Computed values

At the HSE level, ordered Pt4Sn0.5Ge0.5 (C2/m) shows a density of electronic states g(E) within roughly 0.2 eV on either side of the Fermi level of 0.371 states/eV per atom.

At the GGA-PBEsol level, eta-Ti3N2 (R-3m) (at 5 GPa) shows a calculated bandgap of 0.00 eV.

According to HSE06+D3, ordered BeTe0.5S0.5 (P2/m) has an average nearest-neighbor distance around Te (CN = 4) of 2.440 Å and an average nearest-neighbor distance around S (CN = 4) of 2.124 Å.

According to r²SCAN, InAl2AsBi2 (P3m1) (using the InAl2AsSb2 cell parameters) has a lowest optical-branch frequency at the BZ center (negative for an imaginary mode) of 21.47 cm-1.

At the r²SCAN level, RbNaMgO2 (C2/c) ((001)-plane biaxial strain: +3%) shows a lowest optical-branch frequency at the BZ center (negative for an imaginary mode) of 51.37 cm-1, a relative permittivity ε_r (electronic contribution, averaged over directions) of 2.824 and a static refractive index n(0) averaged over directions of 1.680.

According to MS2, CaRu2Ga3 (P6/mmm) has a density of electronic states g(E) within roughly 0.2 eV on either side of the Fermi level of 0.801 states/eV per atom.

According to r²SCAN, K6O2S (P-31m) (at 6 GPa) (remark: without LO-TO splitting) has a highest-frequency Γ mode without LO–TO splitting of 355 cm-1.

At the MACE-MPA-0 (machine-learned potential) level, TaNbAs4 (Cm) (+1.5% uniaxial strain along [001]) shows a strain energy of 2.323 meV per atom and a uniaxial stress (+ tensile, − compressive) of 2.757 GPa.

According to GFN1-xTB (tight binding), WC-type ZrS (P-6m2) (-1% biaxial strain in the (10-10) plane) has a lowest optical-branch frequency at the BZ center (negative for an imaginary mode) of 181.4 cm-1.

According to PET-MAD-S 1.6 (machine-learned potential), Ti4RuPtSi4 (C2/m) has a Hill-averaged shear modulus G_H of 84.40 GPa, an aggregate Young's modulus Y (VRH) of 215.6 GPa, a highest Γ-point phonon frequency of the simulation cell of 482.2 cm-1, an energy of mixing ΔE_mix (reference states: Ti2RuSi2 and Ti2PtSi2, both in space group Immm) of -7.832 meV per atom, a Poisson's ratio ν_H in the Hill approximation of 0.277 and a polycrystalline longitudinal sound velocity of 6.368 km/s.

According to r²SCAN, VPd7 (I4/mmm) (+2% uniaxial deformation along [110]) (remark: without LO-TO splitting) has a highest-frequency Γ mode without LO–TO splitting of 229 cm-1.

At the HSE level, HfRhPtSi (I-4m2) shows a calculated bandgap of 0.00 eV.

According to r²SCAN, K4GaBr5 (I4) (under biaxial strain of +3% in the (001) plane, other dimensions fixed) (remark: without LO-TO splitting) has a highest-frequency Γ mode without LO–TO splitting of 125 cm-1.

According to HSE06+D3, PGaO2S (P4mm) has a calculated minimum direct band gap of 2.322 eV.

At the r²SCAN level, LiLu2RuO6 (P21/c) (-1.6% uniaxial deformation along [010]) shows a calculated bandgap of 0.88 eV.

At the GGA-PBEsol level, Cd3Pt6CoNi2 (C2/m) (remark: without LO-TO splitting) shows a highest-frequency Γ mode without LO–TO splitting of 235 cm-1.

According to SCAN+rVV10, ZrW2S5Se (Cm) has a cell volume per atom of 20.3 Å³/atom.

At the GGA-PBEsol level, Ta3Cr2 (R-3m) shows an elastic stiffness c33 of 282.4 GPa, an elastic stiffness c44 of 102.8 GPa, a Poisson's ratio ν_H in the Hill approximation of 0.365, a polycrystalline longitudinal sound velocity of 4.710 km/s, an isotropic aggregate V_S of 2.169 km/s and a Debye temperature from elastic constants of 294.7 K.

At the WC level, MgInBi (F-43m) shows a cell volume per atom of 29.3 Å³/atom.

At the HSE06+D3(BJ) level, WVS3Se (P3m1) shows a calculated bandgap of 0.00 eV.

As measured, Se (P3121) has a smallest direct gap of 1.95 eV (at an unstated temperature). According to MVS, trigonal Se (P3121) has a calculated minimum direct band gap of 1.756 eV.

At the rev-vdW-DF2 level, SrK2SiS3Se (P1) (remark: doubtful: it includes the strain energy of another functional's geometry) shows a ΔE_f of -1.39 eV atom⁻¹.

At the BLYP level, Ba2Ag8ZnHg (P-6m2) shows a density of electronic states g(E) within roughly 0.4 eV on either side of the Fermi level of 0.440 states/eV per atom.

Experimentally, EuC2 (C2/c) has a highest zone-centre phonon of 1837 cm⁻¹ (powder, Raman). According to r²SCAN, EuC2 (I4/mmm) (remark: without LO-TO splitting) has a highest-frequency Γ mode without LO–TO splitting of 1802 cm-1.

At the rev-vdW-DF2 level, NbWSe2Te2 (P3m1) shows an elastic stiffness c33 of 50.05 GPa, an elastic stiffness c44 of 7.82 GPa and a Poisson's ratio ν_H in the Hill approximation of 0.276.

At the r²SCAN level, ZrPd2Zn3 (P4mm) (using the TiPd2Zn3 cell parameters) shows a mean nearest-neighbour (NN) spacing of 2.635 Å and a mean bond length between the Zr site and its 14 nearest neighbours of 2.940 Å.

At the PET-OMAD-S (machine-learned potential) level, GaAl4Sb5 (I-4m2) shows an elastic stiffness c44 of 37.26 GPa, a Poisson's ratio ν_H in the Hill approximation of 0.248, an empirical Vickers hardness estimate of 4.316 GPa, a polycrystalline longitudinal sound velocity of 4.356 km/s, an isotropic aggregate V_S of 2.520 km/s and a Debye temperature from elastic constants of 271.0 K.

At the HSE level, Al4NP2As (R3m) (using the Ga4NP2As cell parameters) shows a calculated minimum direct band gap of 0.503 eV.

According to SCAN, LiSrSb (P4/nmm) (remark: doubtful: it includes the strain energy of another functional's geometry) has a ΔE_f of -1.05 eV atom⁻¹.

According to PET-MAD-S 1.6 (machine-learned potential), In4GaN5 (Immm) (remark: without LO-TO splitting) has a highest-frequency Γ mode without LO–TO splitting of 597 cm-1.

According to rVV10, Sc3BrCl2I6 (Cm) (remark: doubtful) has a hole eff. mass (directional harmonic avg.) of 1.893 mₑ.

Experimentally, InP (P63mc) has a band gap of 1.42 eV (nanostructure, 300 K, photoluminescence). At the HSE level, wurtzite InP shows a calculated bandgap of 1.45 eV.